{"formula": "CuFeGa2Ir2Ti2", "sg": "P-4m2", "xc": "MACE-MPA-0 (machine-learned potential)", "atomic volume [Å3/atom]": 14}
{"formula": "C10H7N3", "sg": "P-1", "xc": "HSE06+D3", "atomic volume [Å3/atom]": 10, "measured": "volume 10.56 Å³/atom (293 K, diffraction)"}
{"formula": "Ag2CdGeSTe3", "sg": "Cm", "case": "Cm order with 50% unlike pairs", "xc": "PET-OMat-S (machine-learned potential)", "atomic volume [Å3/atom]": 31}
{"formula": "Mn2Zn2N", "sg": "P4/mmm", "xc": "GGA-PBEsol", "atomic volume [Å3/atom]": 12}
{"formula": "ordered In0.4Al0.6As0.2P0.8", "sg": "R3m", "case": "-1.6% biaxial strain in the (0001) plane", "xc": "HSE", "atomic volume [Å3/atom]": 22}
{"formula": "TiCo2IrSi5", "sg": "P3m1", "case": "+1% biaxial strain in the (0001) plane", "xc": "GGA-PBEsol", "atomic volume [Å3/atom]": 14}
{"formula": "MnPt6Sc4Ti", "sg": "P-3m1", "xc": "GGA-PBEsol", "atomic volume [Å3/atom]": 17}
{"formula": "Pb2Zn2SeTe3", "sg": "P-4m2", "xc": "HSE", "atomic volume [Å3/atom]": 35}
{"formula": "YRhH6", "sg": "R-3m", "case": "-2% uniaxial strain along [0001]", "xc": "r²SCAN", "atomic volume [Å3/atom]": 8}
{"formula": "ordered Nb0.5Ta0.5S1.75Te0.25", "sg": "Pm", "xc": "rVV10", "atomic volume [Å3/atom]": 21}
{"formula": "SZr2", "sg": "P63/mmc", "case": "at 10 GPa", "xc": "GGA-PBEsol", "atomic volume [Å3/atom]": 18}
{"formula": "Al3O7Sb", "sg": "R3m", "xc": "PBEsol+D3(BJ)", "atomic volume [Å3/atom]": 11}
{"formula": "FeCo4Ga3", "sg": "Pmmm", "xc": "r²SCAN", "remark": "doubtful", "atomic volume [Å3/atom]": 12}
{"formula": "PdSiTi", "sg": "P63mc", "xc": "HSEsol", "atomic volume [Å3/atom]": 15}
{"formula": "CuLaPdZn", "sg": "R3m", "xc": "HSE", "atomic volume [Å3/atom]": 20}
{"formula": "C4H16B5NO11", "sg": "P1", "xc": "rVV10", "remark": "doubtful: the cell isn't fully relaxed", "atomic volume [Å3/atom]": 9, "measured": "volume 9.50 Å³/atom (120 K, diffraction)"}